DFT results

At the DFT (PBE) level, γ-N4Si3 (space group Fd-3m) shows an E − E(P31c) of 139.7 meV/atom.
According to DFT (PBE), trigonal AgBiSe2 (space group P3m1) has a heat of formation of -0.2 eV/atom. In experiments on AgBiSe2 (P-3m1), the formation enthalpy is -94.1 kJ/mol, or -0.244 eV/atom (298 K, EMF).
At the DFT (PBE) level, tetragonal O6Pb2SnTi (space group P4mm) shows a Debye temperature from elastic constants of 287.3 K.
At the DFT (r2SCAN) level, orthorhombic Hf2InKSe6 (space group Amm2) (6 GPa) (remark: doubtful) shows a density of states within about 0.2 eV of the Fermi energy of 0.102 states/eV per atom.
At the DFT (PBEsol) level, C11b CuHf2 shows a density of states within about 0.2 eV of the Fermi energy of 0.490 states/eV per atom, an average vF of 4.003 10⁵ m/s and a m.p. of 1513 K. In experiments on it, the melting point is 1583 K.
At the DFT (PBEsol) level, rhombohedral C7Si6Ti (space group R3m) (-1.5% uniaxial deformation along [0001]) shows a calculated energy gap of 1.0 eV.
At the PBE+D3(BJ) level, orthorhombic ordered Mo0.75W0.25Se2 (space group Pmm2) (under biaxial strain of +1.5% in the (010) plane) (remark: doubtful) shows an electron band mass of 0.85 m0.
According to PET-MAD-S 1.6 (machine-learned potential), cubic AuIrTi6 (space group Pm-3) has a volume of 16 Å³/atom.
At the GW (G0W0@PBEsol) level, rhombohedral BiS2Tl (space group R-3m) (under biaxial strain of +1.5% in the (0001) plane) shows a calculated lowest direct bandgap of 0.782 eV. In the lab, unstrained BiS2Tl (R-3m) shows a band gap of 0.4 eV.
At the DFT-LDA level, trigonal O9ReW2 (space group P-3m1) shows a density of states within about 0.4 eV of the Fermi energy of 0.137 states/eV per atom.
At the CHGNet 0.3.0 (machine-learned potential) level, monoclinic Ba2Bi2O5 (space group P21/c) (under biaxial strain of +2.4% in the (001) plane) shows a volume of 21 Å³/atom.
At the WC level, trigonal HfN3TiZr (space group P3m1) (under biaxial strain of +1.6% in the (0001) plane) shows a density of states within about 0.4 eV of the Fermi energy of 0.362 states/eV per atom.
At the PET-MAD-S 1.6 (machine-learned potential) level, B2 CoGa (-0.8% uniaxial deformation along [111]) shows a volume of 11 Å³/atom. In the lab, unstrained CoGa (Pm-3m) shows a volume of 11.98 Å³/atom (diffraction).
At the DFT (r2SCAN) level, Ba2SnTiO6 (space group P4/mmm) (at 2 GPa) shows a calculated energy gap of 2.3 eV.
According to PET-OMat-S (machine-learned potential), trigonal ordered CdS0.5Se0.5 (space group P3m1) has a G_VRH of 16.05 GPa, an aggregate Young's modulus Y (VRH) of 43.38 GPa, an elastic stiffness c11 of 70.69 GPa, an elastic stiffness c12 of 40.42 GPa, an elastic stiffness c13 of 33.63 GPa and an elastic stiffness c33 of 80.27 GPa.
According to DFT-LDA, orthorhombic NbO6Pb2Sc (space group Pmm2) (ε = +1.6% along [010], all other strain components zero) has a strain energy of 2.783 meV/atom and a uniaxial stress (tension positive) of 4.077 GPa.
According to PET-OMat-S (machine-learned potential), antiperovskite InNSm3 (+0.75% uniaxial deformation along [001]) has a strain energy of 0.611 meV/atom and a uniaxial stress (tension positive) of 1.051 GPa.
At the DFT (r2SCAN) level, MgSn2SSe2 (space group P-3m1) shows a calculated energy gap of 0.2 eV.
At the rev-vdW-DF2 level, rhombohedral Ag4NaSb2 (space group R-3m) (-1.5% uniaxial deformation along [1-100]) shows a density of states within about 0.2 eV of the Fermi energy of 0.308 states/eV per atom, a strain energy of 0.585 meV/atom and a uniaxial stress (tension positive) of -0.638 GPa.
According to hybrid DFT (HSE06), monoclinic BiCaScSe2Te2 (space group P2/m) has a calculated lowest direct bandgap of 1.584 eV.
According to PET-OMAD-S (machine-learned potential), rhombohedral C4Hf6N3Nb (space group R3m) (under biaxial strain of -2% in the (11-20) plane) has a volume of 11 Å³/atom.
According to TPSS, monoclinic Mo2O3S3 (space group C2/m) has a density of states within about 0.2 eV of the Fermi energy of 0.335 states/eV per atom.
According to optB88-vdW, orthorhombic GeMnNi (space group Pnma) has a net magnetic moment μ of 1.0 Bohr magnetons per atom.
According to GFN1-xTB (tight binding), Ga2AlBAs4 (space group P3m1) (-4.5% uniaxial strain along [1-100], other dimensions held) has a strain energy of 17.13 meV/atom and a uniaxial stress (tension positive) of -6.136 GPa.
At the vdW-DF2 level, monoclinic CoNi2PtSi4 (space group Pm) shows a density of states within about 0.2 eV of the Fermi energy of 0.324 states/eV per atom.
At the GW (G0W0@PBE) level, rhombohedral ordered Ge0.75Si0.25O2 (space group R-3) (under biaxial strain of +2.4% in the (0001) plane) shows a calculated energy gap of 2.7 eV.
At the r²SCAN+rVV10 level, orthorhombic ordered Ta0.5Nb0.5N (space group Pmmn) shows a density of states within about 0.2 eV of the Fermi energy of 0.406 states/eV per atom.
According to GLLB-SC, LiNbO3-type GeO3Zn (+2% (10-10) biaxial strain, out-of-plane dimension fixed) has a calculated energy gap of 2.4 eV.
At the rigid-ion Morse (force field) level, MgGeO3 (space group C2/m) shows a volume of 11 Å³/atom. In experiments on MgGeO3 (C2/c), the volume is 10.88 Å³/atom (293 K, diffraction).
At the MACE-MPA-0 (machine-learned potential) level, cubic O6PbSnSr2 (space group Fm-3m) shows a G_VRH of 38.76 GPa, an aggregate Young's modulus Y (VRH) of 105.7 GPa, an elastic stiffness c11 of 250.9 GPa, an elastic stiffness c12 of 68.38 GPa, an elastic stiffness c44 of 19.97 GPa and a polycrystalline Poisson's ratio ν (Hill average) of 0.364.
At the DFT (PBEsol) level, rhombohedral Cl9In5 (space group R-3c) (6 GPa) shows an electron band mass of 0.46 m0.
At the DFT (PBE) level, RhCuAl2 (space group Fm-3m) (remark: without LO-TO splitting) shows a highest optical phonon frequency at Γ of 298 cm-1.